Computed values

## 1T-TiSe2 (space group P-3m1)
BLYP results
remark: it relaxed far from the starting structure
volume: 43 Å³ per atom
observed: volume 21.60 Å³/atom (diffraction)

## CaMgSi2O6 diopside
PBE+D3 results
volume: 11 Å³ per atom
observed: volume 10.98 Å³/atom (diffraction)

## praseodymium aluminum oxide (PrAlO3) (space group R-3c)
HSEsol results
volume: 10 Å³ per atom
observed: volume 10.78 Å³/atom (diffraction)

## B2 ScPt (space group Pm-3m)
LDA results
volume: 17 Å³ per atom
observed: volume 17.48 Å³/atom (diffraction)

## gadolinium silicide (GdSi) (space group Pnma)
B3LYP results
volume: 23 Å³ per atom
observed: volume 22.12 Å³/atom (diffraction)

## Dy2S3 (space group Pnma)
optB88-vdW results
volume: 21 Å³ per atom
observed: volume 21.38 Å³/atom (diffraction)

## rhodium silicide (RhSi) (space group P21/c)
B3LYP results
volume: 14 Å³ per atom
observed: volume 13.04 Å³/atom (diffraction)

## intermetallic YAu3 (space group Pmmn)
LAK results
volume: 22 Å³ per atom

## copper manganese oxide (CuMnO2) (space group C2/m)
rev-vdW-DF2 results
volume: 11 Å³ per atom
observed: volume 11.38 Å³/atom (diffraction)

## hcp Dy (space group P63/mmc)
rVV10 results
volume: 32 Å³ per atom
observed: volume 31.53 Å³/atom (49 K, diffraction)

## potassium niobium sulfide (K4Nb2S11) (space group Pca21)
rev-vdW-DF2 results
volume: 26 Å³ per atom
observed: volume 25.87 Å³/atom (293 K, diffraction)

## TaV2 Laves phase (space group Fd-3m)
OFR2 results
volume: 15 Å³ per atom
observed: volume 15.29 Å³/atom (diffraction)

## LiNO3 (space group R-3c)
revPBE+D3 results
volume: 10 Å³ per atom

## rutile (TiO2)
PET-MAD (a learned potential that was trained on r2SCAN), at its own relaxed structure and not DFT's results
volume: 10 Å³ per atom
observed: volume 10.41 Å³/atom (diffraction)

## L12 TmPt3
MACE-MPA-0 (a learned potential that was trained on PBE), at its own relaxed structure and not DFT's results
volume: 17 Å³ per atom
observed: volume 16.48 Å³/atom (diffraction)

## Heusler Pd2ZrIn
PBE0 results
volume: 18 Å³ per atom